1. La₃O₈ (P-62m, No. 189): PBEsol density 4.670 g/cm³, mean distance to the nearest neighbour 2.253 Å, lattice constant a 7.208 Å, lattice constant c 4.305 Å, mean distance from the La site to its 6 nearest neighbours 2.294 Å
2. BeHg₄Te₅ (I-4, No. 82): LDA (remark: doubtful: it includes the strain energy of another functional's geometry) formation energy -0.18 eV/atom
3. O₄Rb₃Re (Imm2, No. 44), ε_[001] = +2.4%, uniaxial: PBEsol (remark: doubtful) median energy of the optical transitions 6.638 eV
4. Ni₅Ti (Cmmm, No. 65), under biaxial strain of +0.75% in the (001) plane: MEAM (force field) energy relative to the unstrained cell 1.159 meV/atom, mean in-plane stress, positive in tension 2.104 GPa
5. open-framework Si (Si24) (Cmcm, No. 63), uniaxially strained by +1.6% along [001], zero transverse strain: r²SCAN hole mass (harmonic mean over directions) 0.295 m_e, energy relative to the unstrained cell 2.599 meV/atom, uniaxial stress, positive in tension 2.383 GPa; vs observed: unstrained Si (Fd-3m): hole mass 0.55 m_e (density-of-states)
6. Cu3AsS4 (Pm): r²SCAN formation energy -0.21 eV/atom; vs observed: Cu3AsS4 (enargite, Pmn21): formation enthalpy -179 kJ/mol (298.15 K)
7. NaCl-type AsYb: MACE-MPA-0 (machine-learned potential) volume 26.8 Å³/atom; vs observed: volume 23.12 Å³/atom (diffraction)
8. PbSeSnTe (Pmm2, No. 25), +2.4% equibiaxial strain in (001), other strain components zero: PBEsol energy relative to the unstrained cell 10.97 meV/atom, mean in-plane stress, positive in tension 2.379 GPa
9. Ni6ZnIn (P-6m2), spins alternating (0001) planes: r²SCAN volume 11.9 Å³/atom
10. CO₂ (R-3c, No. 167), 2 GPa: PET-OMAD-S+D3(BJ) (machine-learned potential) volume 12.3 Å³/atom; vs observed: CO2 (Pa-3) at ambient pressure: volume 14.82 Å³/atom (150 K, diffraction)
11. Al₄Ni₃Ru₂Ti (P4mm, No. 99): r²SCAN reflectance at 589 nm 46.85 %, refractive index at 589 nm 3.097, extinction coefficient at 589 nm 2.554, refractive index at 193 nm 1.629, extinction coefficient at 193 nm 2.132
12. AlCo₈Fe₄Si₃ (Pm-3m, No. 221): PBEsol volume 10.8 Å³/atom